Computed values

At the revTPSS level, TaW3 (Pm-3n, no. 223) shows a volume of 16.6 Å³/atom.
Experiment gives PtV3 (Pm-3n) a volume of 13.89 Å³/atom (diffraction). According to BLYP, A15 PtV3 has a volume of 14.5 Å³/atom.
At the PBEsol level, NiMnCo4Fe6 (C2/m, no. 12) shows a volume of 11.0 Å³/atom.
At the vdW-DF3-opt1 level, AuZnBa4 (P4/mmm, no. 123) shows a volume of 40.7 Å³/atom.
At the SCAN+rVV10 level, La3MgO (Pm-3m, no. 221) shows a volume of 26.4 Å³/atom.
At the r²SCAN+rVV10 level, CaRb2Cl2Br2 (I4/mmm, no. 139) shows a volume of 34.4 Å³/atom.
According to HSE06, WGe2 (I4/mmm) (-0.75% uniaxial strain along [100]) has a volume of 14.9 Å³/atom.
According to WC, Pd2Cl5F3 (Cm, no. 8) ((001) biaxial strain, ε = -1.2%) has a volume of 18.4 Å³/atom.
According to HSE06+D3, ZrHfS3Se (Pm, no. 6) (+1% uniaxial deformation along [001]) has a volume of 23.9 Å³/atom.
According to PBEsol, Ir2NbTi3 (Cmmm, no. 65) has a volume of 15.0 Å³/atom.
According to MACE-MPA-0 (machine-learned potential), Hf2CSb (P63/mmc, no. 194) has a volume of 17.3 Å³/atom.
According to r²SCAN, Au2SnSb (R-3m) (+0.75% biaxial strain in the (11-20) plane) has a volume of 23.2 Å³/atom.
According to PBEsol, PbHgSe2 (Cm, no. 8) (under 4 GPa) has a volume of 25.4 Å³/atom.
According to OFR2, GaCa3O (Pm-3m, no. 221) has a volume of 21.3 Å³/atom.
According to r²SCAN-L, ruthenium monosilicide (Cmcm, no. 63) has a volume of 14.9 Å³/atom.
At the PET-OMat-S (machine-learned potential) level, Ga2V6C (Immm, no. 71) shows a volume of 13.0 Å³/atom.